Calculated properties

Gd3Pd (#62) by DFT (r2SCAN) -> volume 29.0 Å3/atom
KBiO2 (C2/c) by r²SCAN+rVV10 -> volume 18.4 Å3/atom [measured: volume 18.92 Å³/atom (diffraction)]
CaY2Cu3Si3 (P-6m2) by DFT (r2SCAN) -> volume 19.1 Å3/atom
Ti5Ga2C4 (R-3m) by DFT (r2SCAN) -> volume 12.3 Å3/atom
LuPdAu2 (P4/mmm) by DFT (PBEsol) -> volume 17.8 Å3/atom
KNiIn4 (#63) by DFT (r2SCAN) -> volume 24.1 Å3/atom
BaMgH4 (#63) by rev-vdW-DF2 -> volume 13.3 Å3/atom
KAs2F7 (#14) by r²SCAN+rVV10 -> volume 15.4 Å3/atom
CaZnSi (#187) by DFT (r2SCAN) -> volume 21.4 Å3/atom
Na4Y3InO8 (#5) by DFT (r2SCAN) -> volume 13.2 Å3/atom
CeRuC2 (#38) by r²SCANh -> volume 14.4 Å3/atom
LaRh (#63) by DFT (PBE) -> volume 23.9 Å3/atom
TlAlO2 (#155) by DFT (r2SCAN) -> volume 14.8 Å3/atom [measured: TlAlO2 (R-3m): volume 14.90 Å³/atom (diffraction)]
Nb3C2O2 (#166) by DFT (r2SCAN) -> volume 11.7 Å3/atom
TaAs (#109) by r²SCAN+rVV10 -> volume 17.2 Å3/atom
LaThAl3 (#63) by DFT (r2SCAN) -> volume 26.0 Å3/atom
CuAlSiSe4 (I-4) by HSE06+D3 -> volume 21.5 Å3/atom
Ba3(O2)2I2 (C2/c) by r²SCAN+rVV10 -> volume 25.2 Å3/atom
ZnScON (#156), NSP calculation by HSE06+D3 -> volume 11.6 Å3/atom
HoNiC2 (Amm2) by DFT (r2SCAN) -> volume 11.9 Å3/atom [measured: volume 11.90 Å³/atom (diffraction)]
KCaP (#62) by r²SCAN+rVV10 -> volume 28.0 Å3/atom
DyCoGe3 (#107) by DFT (r2SCAN) -> volume 17.4 Å3/atom
DySiTe3 (#162) by DFT (r2SCAN) -> volume 33.5 Å3/atom
NaTl2CoCl6 (Fm-3m) by r²SCAN+rVV10 -> volume 23.6 Å3/atom
Rb2HfF6 (#164) by DFT (r2SCAN) -> volume 17.1 Å3/atom [measured: volume 17.43 Å³/atom (diffraction)]
LiBa2CaH7 (#1) by DFT (r2SCAN) -> volume 16.2 Å3/atom
Sc3TaN4 (#221) by DFT (r2SCAN) -> volume 11.0 Å3/atom
Cs2LiSbCl6 (#225) by r²SCAN+rVV10 -> volume 28.2 Å3/atom
YNiTl (#189) by DFT (r2SCAN) -> volume 20.4 Å3/atom
NpAu2Cd2 (#12) by DFT (r2SCAN) -> volume 21.9 Å3/atom
Ni5Sb2 (#12) by DFT (r2SCAN) -> volume 13.3 Å3/atom [measured: Ni5Sb2 (C2): volume 13.62 Å³/atom (diffraction)]
CsSiHSe (#12) by r²SCAN+rVV10 -> volume 26.1 Å3/atom